Within PET-OMat-S (machine-learned potential), monoclinic Ga3As3N8 (space group Pm) is found to have a formation energy from the elements of 0.27 eV per atom.
ZnGeN2 (space group P-6m2) was studied in r²SCAN, where its DOS within ~0.2 eV of EF equals 0.375 states/eV per atom.
Within GGA-PBEsol, In2GaAlN4 (space group I-4) (remark: doubtful) is found to have a static dielectric constant of 11.8.
Within PBE+D3(BJ), rhombohedral zirconium monofluoride (space group R-3m) (remark: doubtful) is found to have a DOS within ~0.2 eV of EF of 0.210 states/eV per atom.
Within GGA-PBEsol, hexagonal Hg2La (space group P6/mmm) is found to have a density of 11.84 g/cc, an average nearest-neighbor distance ⟨dNN⟩ of 3.063 Å, a cell parameter a of 5.030 Å, a unit-cell parameter c of 3.458 Å and an average distance from the La site to its 14 nearest neighbors of 3.391 Å. As measured, it has a = 4.958, c = 3.64 Å (diffraction).
trigonal VTiBa2S6 (space group P-3m1) (uniaxial strain ε = +0.75% along [11-20]) was studied in GGA-PBEsol, where its volume equals 21.5 Å³ per atom.
Within PBE0@PBE, trigonal AlGaN2 (space group P3m1) (-1.6% isotropic strain within the (11-20) plane) is found to have a calculated direct band gap of 4.698 eV.
Within r²SCAN, VW3 (space group Cmmm) (+0.8% biaxial strain in the (010) plane) is found to have a lowest ω_opt(Γ) (< 0 if imaginary) of 94.70 cm⁻¹.
Within r²SCAN+rVV10, orthorhombic Pb8SSe7 (space group Pmmm) is found to have a volume of 28.5 Å³ per atom.
Within SevenNet-l3i5 (machine-learned potential), hexagonal CaNa4CS (space group P-6m2) is found to have an elastic tensor component C44 of 7.21 GPa and a ν (Hill average) of 0.416.
Within GGA-PBEsol, orthorhombic Al2CuRu (space group Cmmm) (-0.5% isotropic strain within the (100) plane) is found to have a volume of 13.0 Å³ per atom.
Within PBE+D3(BJ), hexagonal W2S3Te (space group P-6m2) (P3m1 ordering, 15% unlike pairs) is found to have a volume of 18.9 Å³ per atom.